Computed values

ZnGaAlO$_4$ (R3m, No. 160), -3% strain applied along the [11-20] axis / GGA-PBE / calculated VBM–CBM gap: 1.73 eV
ε-iron monosilicide / r²SCAN / calculated VBM–CBM gap: 0.32 eV; vs observed: band gap = 0.06 eV (electrical transport)